ScSe₂Y (R3m, no. 160); DFT (PBEsol) (remark: without LO-TO splitting); highest Γ-point phonon frequency: 252 cm⁻¹
Mg₃Se₂Te₂Zn (R3m, no. 160), using the Cd₃ZnSe₂Te₂ cell parameters; DFT (r2SCAN) (remark: without LO-TO splitting); highest Γ-point phonon frequency: 296 cm⁻¹
Sc2Ru2Al (Immm), +1.6% biaxial strain in the (001) plane, other dimensions held; PET-OMat-S (machine-learned potential) (remark: without LO-TO splitting); highest Γ-point phonon frequency: 346 cm⁻¹
CdIn₂N₄Sn (I4̄2m, no. 121), using the CdIn₂GeN₄ cell parameters; DFT (PBEsol) (remark: without LO-TO splitting); highest Γ-point phonon frequency: 685 cm⁻¹
Bi2O2S (P-3m1); DFT (r2SCAN) (remark: without LO-TO splitting); highest Γ-point phonon frequency: 388 cm⁻¹
Mo₄TaW (Cmmm, no. 65), (010)-plane biaxial strain: -3%, cell clamped out of plane; DFT (r2SCAN) (remark: without LO-TO splitting); highest Γ-point phonon frequency: 304 cm⁻¹
HfP₃Y₂ (I4/mmm, no. 139); DFT (PBEsol) (remark: without LO-TO splitting); highest Γ-point phonon frequency: 342 cm⁻¹
MoSi₂Ti₃ (Cmmm, no. 65); PET-OMAD-S (machine-learned potential) (remark: without LO-TO splitting); highest Γ-point phonon frequency: 380 cm⁻¹
Fr5CuO2Po (P4/mmm), +1.5% uniaxial strain along [110]; DFT (r2SCAN) (remark: without LO-TO splitting); highest Γ-point phonon frequency: 601 cm⁻¹
AlO₂SY (P4mm, no. 99); DFT (r2SCAN) (remark: without LO-TO splitting); highest Γ-point phonon frequency: 631 cm⁻¹
Au₂In₄Ni (R3̄m, no. 166), using the PdAu₂In₄ cell parameters; DFT (r2SCAN) (remark: without LO-TO splitting); highest Γ-point phonon frequency: 202 cm⁻¹
Ga₆N₈SiZn (P4̄2m, no. 111); DFT (PBEsol) (remark: without LO-TO splitting); highest Γ-point phonon frequency: 798 cm⁻¹
As₂B₃InN₂ (P3m1, no. 156); DFT (r2SCAN) (remark: without LO-TO splitting); highest Γ-point phonon frequency: 948 cm⁻¹
IrTiYZn (F4̄3m, no. 216); DFT (PBEsol) (remark: without LO-TO splitting); highest Γ-point phonon frequency: 216 cm⁻¹
GaAl3N3P (Amm2), at 3 GPa; DFT (PBEsol) (remark: without LO-TO splitting); highest Γ-point phonon frequency: 615 cm⁻¹
Cd₅Se₃Te₃Zn (P3m1, no. 156); Stillinger-Weber (force field) (remark: without LO-TO splitting); highest Γ-point phonon frequency: 290 cm⁻¹
F₆PbRu (R3̄, no. 148); DFT (r2SCAN) (remark: doubtful: the run may have ended in a false, metastable or unconverged electronic or spin state; without LO-TO splitting); highest Γ-point phonon frequency: 599 cm⁻¹
Sn9C (R3m); DFT (PBEsol) (remark: without LO-TO splitting); highest Γ-point phonon frequency: 510 cm⁻¹
reidite (ZrSiO4) (I41/a), +1.6% biaxial strain in the (001) plane; DFT (PBEsol) (remark: without LO-TO splitting); highest Γ-point phonon frequency: 839 cm⁻¹ [measured: unstrained ZrSiO4 (I41/a): highest zone-centre phonon 887 cm⁻¹ (298 K, Raman)]
I₂OS (P2₁/m, no. 11); HSE06+D3(BJ) (remark: without LO-TO splitting); highest Γ-point phonon frequency: 1216 cm⁻¹
InGaAl2P4 (Amm2); DFT (r2SCAN) (remark: without LO-TO splitting); highest Γ-point phonon frequency: 438 cm⁻¹
Nb3Au2 (I4/mmm), +1.2% biaxial strain in the (001) plane; DFT (r2SCAN) (remark: without LO-TO splitting); highest Γ-point phonon frequency: 245 cm⁻¹
Ag₄Rh (I4/m, no. 87), +2.4% [001] uniaxial strain; DFT (PBEsol) (remark: without LO-TO splitting); highest Γ-point phonon frequency: 182 cm⁻¹
CdHgSe₄Zn₂ (P3m1, no. 156); PET-OMAD-S (machine-learned potential) (remark: without LO-TO splitting); highest Γ-point phonon frequency: 223 cm⁻¹